Task: estimate the GGA-PBEsol result for half-Heusler YNiSb (+1.5% [001] uniaxial strain).
Answer: strain energy 2.544 meV/atom and uniaxial stress (tension positive) 2.690 GPa

Task: estimate the PET-OMAD-S (machine-learned potential) result for RbLuS2 [R-3m].
Answer: polycrystalline shear modulus in the Voigt-Reuss-Hill approximation 22.82 GPa, polycrystalline Young's modulus (Hill) 57.97 GPa, C11 68.26 GPa, C12 23.56 GPa, C13 26.72 GPa and C33 91.58 GPa

Q: What does GGA-PBEsol give for Zr2HfC [P6_3/mmc]?
A: The ρ_calc is 8.651 g/cc, the mean NN distance is 2.517 Å, the lattice constant a is 3.246 Å, the c is 15.69 Å and the mean bond length between the Hf site and its 6 nearest neighbours is 3.221 Å.

Q: What does GGA-PBEsol give for Ti2TaNbC4 [P4/mmm] (on the lattice of Hf2TaNbC4)?
A: The mean NN distance is 2.242 Å and the mean bond length between the Ti site and its 6 nearest neighbours is 2.260 Å.

Task: estimate the GGA-PBE result for Cs4I3Br [Im-3m].
Answer: reciprocal of the direction-averaged inverse hole effective mass 0.907 m_e, polycrystalline shear modulus in the Voigt-Reuss-Hill approximation 8.72 GPa, polycrystalline Young's modulus (Hill) 22.14 GPa, Γ-point frequency of the computational cell's topmost phonon branch 78.05 cm^-1, enthalpy of mixing ΔH_mix from the Pm-3m end members CsBr and CsI 11.95 meV/atom and VRH Poisson's ratio 0.269

Q: What does GGA-PBEsol give for Sr4SO3 [Pm-3m] (remark: doubtful: the cell and its end members may not have kept one structure)?
A: The enthalpy of mixing ΔH_mix from the Fm-3m end members SrO and SrS is 214.9 meV/atom.

Task: estimate the GW (G0W0@PBE) result for rock-salt strontium oxide [Fm-3m] ((111) in-plane biaxial strain of +1%, no out-of-plane cell relaxation).
Answer: computed E_g (direct) 5.020 eV
When SrO (Fm-3m) is measured, the smallest direct gap is 5.79 eV (at X, at an unstated temperature, by optical measurements, on a single crystal).

Task: estimate the GGA-PBEsol result for galena (lead sulfide) (at 3 GPa).
Answer: aggregate compressional wave velocity V_P 3.844 km s⁻¹, polycrystalline transverse sound velocity 2.084 km s⁻¹ and Debye temperature from elastic constants 238.2 K
In experiments on PbS (Fm-3m) at ambient pressure, the Debye temperature is 227 K (200 K, calorimetric). In experiments on PbS (NaCl type, Fm-3m) at ambient pressure, the transverse speed of sound is 1910 m/s. In experiments on PbS (cubic, Fm-3m) at ambient pressure, the longitudinal speed of sound is 4080 m/s, or 4.08 km/s (298 K).